Sc3InS6 in R3
functional: DFT (PBEsol)
incompressibility: 85 GPa

Rb2Cu2HfS4 in C222
functional: PET-MAD-S 1.6 (machine-learned potential)
remark: without LO-TO splitting
maximum zone-center phonon frequency (no LO-TO splitting): 388 cm⁻¹

Ba2LaRuO6 in P-1, at 4 GPa
functional: hybrid DFT (HSE06)
remark: not the ground state
V/N: 15 Å^3/atom
experimental value: Ba2LaRuO6 (P-1) at ambient pressure: volume = 15.59 Å³/atom (diffraction)

In4AlGaP2As4 in Cm, +1.5% biaxial strain in the (001) plane
functional: hybrid DFT (HSE06)
V/N: 26 Å^3/atom

GeSi8C in R3m
functional: hybrid DFT (HSE06)
elastic Debye temperature θ_D: 615.0 K

SnHg2TeSSe in P21
functional: DFT (r2SCAN)
calculated E_g: 1.1 eV

ordered PbS0.8Se0.2 in I4/mmm
functional: AM05
remark: doubtful: the gap is so narrow that the bands may be inverted
electron effective mass m*: 0.13 m_e

Ti2VAlC2 in P3m1, on the lattice of Ti2NbAlC2
functional: hybrid DFT (HSE06)
calculated E_g: 0.0 eV

Sr2CaO3 in P-3m1, -0.5% biaxial strain in the (0001) plane
functional: hybrid DFT (HSE06)
calculated E_g: 4.8 eV

Hf2WSe2Te4 in P3m1
functional: r2SCAN+rVV10
lowest zone-center optical phonon frequency (negative if imaginary): 18.51 cm⁻¹

Mo2WB2 in P4/mbm
functional: DFT (PBEsol)
DOS within ~0.2 eV of E_F: 0.467 states/eV per atom
VRH shear modulus G: 184.6 GPa
Young's modulus E in the Hill approximation: 466.9 GPa
elastic stiffness coefficient c11: 582.5 GPa
elastic stiffness coefficient c12: 190.2 GPa
elastic stiffness coefficient c13: 224.7 GPa

HfTiMoAu in P4mm
functional: DFT (PBEsol)
elastic stiffness coefficient c33: 226.6 GPa
elastic stiffness coefficient c44: 45.53 GPa
Poisson's ratio (Voigt–Reuss–Hill average): 0.362
speed of sound (longitudinal, polycrystalline): 4.330 km s⁻¹
transverse sound velocity v_t of the polycrystalline aggregate: 2.012 km s⁻¹
elastic Debye temperature θ_D: 261.9 K

ZrTiSe3Te in P3m1
functional: PBEsol+DMFT
maximum long-time d-shell magnetic moment in the paramagnetic phase: 0.071 μB
largest instantaneous d-shell magnetic moment: 1.498 μB
quasiparticle mass enhancement factor m*/m_b: 1.097

Al3AsSb2 in Imm2, at 3 GPa
functional: DFT (PBEsol)
lowest zone-center optical phonon frequency (negative if imaginary): 56.31 cm⁻¹
average lattice thermal conductivity at 300 K: 27.97 W/m-K
average lattice thermal conductivity of the isotopically pure crystal at 300 K: 28.43 W/m-K

LaPtNiZn in R3m
functional: hybrid DFT (HSE06)
DOS within ~0.2 eV of E_F: 0.373 states/eV per atom
Fermi velocity averaged over the Fermi surface: 5.417 10⁵ m/s

W4Mo3 in R3m
functional: DFT (PBEsol)
incompressibility: 306 GPa

Sr2Hf3O8 in C2/m, at 3 GPa
functional: DFT (r2SCAN)
unit-cell edge length a: 11.71 Å
lattice parameter b: 6.477 Å
cell parameter along the c axis: 5.421 Å
theoretical density: 7.246 g/cm³
mean nearest-neighbour distance: 2.115 Å
distance from hafnium to the closest atom in its first coordination shell: 2.030 Å

Sr2GeO4 in I4/mmm, +2% biaxial strain in the (001) plane
functional: RS-DDH
calculated minimum vertical band gap: 5.721 eV

NbAs2 in C2/m, +3% biaxial strain in the (100) plane, other dimensions held
functional: N12
strain-induced change in total energy: 28.22 meV/atom
average in-plane stress (tensile positive): 8.607 GPa

YAgSeS in P3m1, +1% biaxial strain in the (0001) plane
functional: DFT (r2SCAN)
perpendicular strain ε_⊥ along the (0001) normal: -0.940 %

KInH2 in Cmcm
functional: MACE-MPA-0 (machine-learned potential)
VRH shear modulus G: 8.58 GPa
Young's modulus E in the Hill approximation: 22.04 GPa
maximum zone-centre vibrational frequency of the computational cell: 1354 cm⁻¹
Poisson's ratio (Voigt–Reuss–Hill average): 0.285
speed of sound (longitudinal, polycrystalline): 3.146 km s⁻¹
transverse sound velocity v_t of the polycrystalline aggregate: 1.725 km s⁻¹

ScRhSi in P-62m
functional: DFT (PBEsol)
remark: without LO-TO splitting
maximum zone-center phonon frequency (no LO-TO splitting): 393 cm⁻¹

GdPd2In in Fm-3m, -1% biaxial strain in the (001) plane
functional: DFT (PBEsol)
net spin moment: 1.8 μB/atom

Ca2HgNAs in P4/mmm
functional: rVV10
V/N: 21 Å^3/atom